| Compound | Space group | System | Method | Result | experimental value |
|---|---|---|---|---|---|
| chalcopyrite AgAlTe₂ | - | Na_Ag, 1 out of 8 | HSE06 | a 6.441 Å; cell parameter along the c axis 12.04 Å; mean distance between the dopant and its 4 nearest neighbours 2.942 Å; relative variation of the volume per atom 1.273 % | - |
| OsClBr₃ | Cc | - | r2SCAN+rVV10 | a 7.224 Å; b lattice parameter 14.33 Å; cell parameter along the c axis 6.248 Å | - |
| Sr₆NbO₈ | Fm3̄m | - | r2SCAN | a 10.11 Å | - |
| Zr₅BSn₃ | P6₃/mcm | Bi_Sn, 1 out of 12 | r2SCAN | a 8.558 Å; cell parameter along the c axis 5.834 Å; mean distance between the dopant and its 13 nearest neighbours 3.236 Å; relative variation of the volume per atom 0.278 % | - |
| Ta2N | P-31m | - | r2SCAN | a 5.293 Å; cell parameter along the c axis 4.927 Å | a = 5.285, c = 4.919 Å |
| TiTaSi | - | (100) film, about 11 Å thick (on the ordered crystal's own axes) | PBEsol | a 3.568 Å; b lattice parameter 7.189 Å; average nearest-neighbor distance 2.578 Å; vertical distance between the top and bottom atoms 9.364 Å | - |
| Zr4C2NO | R-3m | - | r2SCAN | a 3.285 Å; cell parameter along the c axis 32.39 Å | - |
| La₃BiTe₂ | C2/m | - | r2SCAN | a 8.031 Å; b lattice parameter 13.87 Å; cell parameter along the c axis 4.642 Å; density ρ 6.935 g/cc; average nearest-neighbor distance 3.274 Å; La–neighbour distance averaged over the 6 closest atoms 3.276 Å | - |
| 3R beta-CuCNS | R3m | vanadium incorporated on the Cu sublattice, V doping level: 6.25% | r2SCAN | a 3.790 Å; cell parameter along the c axis 16.46 Å; d_avg (doped site to nearest atom) 1.973 Å; relative variation of the volume per atom 0.615 % | - |
| AuCu₂Zn | I4/mmm | - | r2SCAN | a 3.787 Å; cell parameter along the c axis 7.559 Å; density ρ 11.93 g/cc; average nearest-neighbor distance 2.675 Å; shortest interatomic distance 2.675 Å | - |
| In3GaAsSb3 | R3m | Si substituting for In (next to 3 As and 1 Sb), 1 in 12 | r2SCAN | a 4.484 Å; cell parameter along the c axis 43.61 Å; mean distance between the dopant and its 4 nearest neighbours 2.545 Å; relative variation of the volume per atom -0.962 % | - |
| Zr₃Fe₂Cu | P4/mmm | - | r2SCAN | a 3.152 Å; cell parameter along the c axis 9.806 Å; density ρ 7.650 g/cc; average nearest-neighbor distance 2.750 Å; Zr–neighbour distance averaged over the 8 closest atoms 2.764 Å | - |
| NbW₂S₃Te₃ | Cm | Se_S (site 2 of 3), 1 out of 9 | r2SCAN+rVV10 | a 13.68 Å; b lattice parameter 3.427 Å; cell parameter along the c axis 10.50 Å; mean distance between the dopant and its 3 nearest neighbours 2.550 Å; relative variation of the volume per atom 0.467 % | - |
| Sc₆TeO₁₂ | R3̄ | - | HSE06 | a 9.245 Å; cell parameter along the c axis 8.721 Å | a = 9.245, c = 8.734 Å (rhombohedral, 298 K, powder XRD) |
| InGaPSb | P4̄m2 | - | r2SCAN | a 4.241 Å; cell parameter along the c axis 12.10 Å | - |
| La₁₃Zn₂ | P1̄ | Au_Zn, 1 out of 4 | r2SCAN | a 6.676 Å; b lattice parameter 8.829 Å; cell parameter along the c axis 9.634 Å; mean distance between the dopant and its 8 nearest neighbours 3.247 Å; relative variation of the volume per atom -0.036 % | - |